With DFT-PBEsol, we obtain for TiHfC₂ (R3̄m, #166) a volume of 11.1 Å³/atom.
With r²SCAN+rVV10, we obtain for Hf₆Ge₇Se₇ (P2/c, #13) a bulk modulus of 107 GPa.
Calculations on Al₃In₁₁GdNaF₂₄ (Cmmm, #65) with DFT-r2SCAN (remark: the magnetic order is undecided) yield a magnetic moment of 0.17 μB/atom.
Calculations on Al₅HgMg₂BiTe₉ (P1, #1) with r²SCAN+rVV10 yield a magnetic moment of 0.00 μB/atom.
Calculations on the (120) surface of IrPt3Si2 (Pmn21) with DFT-r2SCAN yield a surface energy of 2.10 J/m2.
With DFT-r2SCAN, we obtain for V₄CuS₈ (F4̄3m, #216) a volume of 17.4 Å³/atom.
With an optimally tuned hybrid with spin-orbit coupling, we obtain for alpha-PbO2-type germanium dioxide a calculated band gap of 4.85 eV. In the lab, GeO2 (rutile, P42/mnm) shows a band gap of 4.6 eV (single crystal, spectroscopic ellipsometry).
With DFT-r2SCAN, we obtain for Ga₁₁Os₂₀Hf₁₄ (I4/m, #87) a bulk modulus of 230 GPa.